Formula & Symmetry & System & experiment & Theory & Remark & Result \\
\hline
Cu3Au-type Pt₃Pb & - & - & - & DFT-HSE06 & without LO-TO splitting & highest Γ-point phonon frequency 156 cm^-1 \\
V₃Mo₂Ru & P4/mmm, no. 123 & - & - & DFT-r2SCAN & - & heat of formation -0.2 eV/atom \\
MgZnTe₂ & I4̄2d, no. 122 & - & - & DFT-PBEsol & - & cell volume per atom 31 Å3/atom \\
Pt3Ga & Fmmm & - & Pt3Ga (P4/mbm): volume 14.76 Å³/atom (diffraction) & DFT-HSE06 & - & cell volume per atom 15 Å3/atom \\
LaTi₂Si₂C & P4/mmm, no. 123 & - & - & BEEF-vdW & - & heat of formation -0.8 eV/atom \\
Cs₂AlH₅ & P4/mmm, no. 123 & - & - & DFT-r2SCAN & - & electron effective mass 0.61 m_e \\
ScIn₃Se₆ & R3m, no. 160 & - & - & mBEEF & doubtful: it includes the strain energy of another functional's geometry & heat of formation -0.8 eV/atom \\
Li₇O₂I₃ & I4/mmm, no. 139 & - & - & DFT-PBEsol & - & K_0 28 GPa \\
SrSi2 & P63/mmc & - & - & DFT-PBEsol & - & basal-plane resistivity scaling figure of merit (ρ_0λ) 13.86 10⁻¹⁶ Ω m²; c-axis resistivity–mean free path product 26.58 10⁻¹⁶ Ω m²; total-energy difference E − E_I41/amd 39.22 meV per atom; Voigt-Reuss-Hill Poisson ratio ν_VRH 0.298; polycrystalline longitudinal elastic wave velocity v_l 5.176 km/s; isotropic aggregate V_S 2.775 km/s \\
NbIrCo & P6₃/mmc, no. 194 & - & - & DFT (LDA) & - & cell volume per atom 14 Å3/atom \\
MgHgS2 & P3m1 & - & - & HSE12 & - & electron effective mass 0.18 m_e \\
lithium metagallate & R3̄m, no. 166 & - & LiGaO2 (Pna21): volume 10.75 Å³/atom (diffraction) & r2SCAN-L & - & cell volume per atom 11 Å3/atom \\
Rb₂LiInBr₂Cl₄ & P1̄, no. 2 & - & - & DFT-PBEsol & - & elastic Debye temperature θ_D 144.3 K \\
Cu₂Al₅ & C2/m, no. 12 & - & - & EAM (force field) & - & cell volume per atom 15 Å3/atom \\
MgYAu₂Cd₂ & P3̄m1, no. 164 & under biaxial strain of +1.5% in the (0001) plane & - & DFT-PBEsol & - & cell volume per atom 21 Å3/atom \\
MgNi₂In & P6₃/mmc, no. 194 & - & - & DFT (LDA) & - & near-Fermi-level density of states (DOS, window half-width ≈ 0.2 eV) 0.601 states/eV per atom \\